DFT results

According to PET-OMAD-S (machine-learned potential), orthorhombic AsGeRh₂Sr [No. 42] has an atomic volume of 18.5 A^3/atom. At the GGA-PBEsol level, monoclinic Ba₂C₃CaN₆ [No. 12] shows an atomic volume of 17.8 A^3/atom. According to r²SCAN+D3(BJ), trigonal Hf₃SnS₈ (hafnium tin sulfide) [No. 164] has an atomic volume of 22.7 A^3/atom. At the r2SCAN meta-GGA level, CdRhNiHg [F-43m] shows an atomic volume of 15.7 A^3/atom. At the r2SCAN meta-GGA level, monoclinic Ta₂WO₈ (tantalum tungsten oxide) [No. 8] (+0.75% (001) biaxial strain) shows an atomic volume of 14.0 A^3/atom. At the r2SCAN meta-GGA level, rhombohedral ordered GaP₀.₂As₀.₂Sb₀.₆ [No. 160] (uniaxial strain ∥ [112̄0]: +1%) shows an atomic volume of 26.0 A^3/atom. At the GAM level, antiperovskite Ca3SnO [Pm-3m] (-4.5% uniaxial strain along [111]) shows an atomic volume of 22.8 A^3/atom. In the lab, unstrained Ca3SnO (Pm-3m) shows a volume of 22.59 Å³/atom (diffraction). According to GGA-PBEsol, hexagonal intermetallic Ba₃Y [No. 187] has an atomic volume of 46.8 A^3/atom. According to r2SCAN meta-GGA, tetragonal Sr₂ScTaO₆ (strontium scandium tantalum oxide) [No. 123] has an atomic volume of 13.3 A^3/atom. According to GGA-PBEsol, vacancy-ordered double perovskite Cl₆Cs₂Ge has an atomic volume of 29.5 A^3/atom. When Cl6Cs2Ge (Fm-3m) is measured, the volume is 29.56 Å³/atom (diffraction). At the TM level, hexagonal CGeTiZr [No. 187] shows an atomic volume of 14.7 A^3/atom. At the MACE-MPA-0 (machine-learned potential) level, Ta2Mo3 [Fmmm] shows an atomic volume of 16.7 A^3/atom. According to GGA-PBEsol, CaIn2GaAl [I-4m2] has an atomic volume of 23.9 A^3/atom. According to GGA-PBEsol, Ga2S2Se [Cc] (-2% biaxial strain in the (001) plane) has an atomic volume of 21.9 A^3/atom. At the rigid-ion Morse (force field) level, rutile GeO₂ shows an atomic volume of 9.4 A^3/atom. In the lab, GeO2 (P42/mnm) shows a volume of 9.21 Å³/atom (diffraction). At the GGA-PBEsol level, monoclinic AsCdSbSn [No. 8] shows an atomic volume of 30.9 A^3/atom.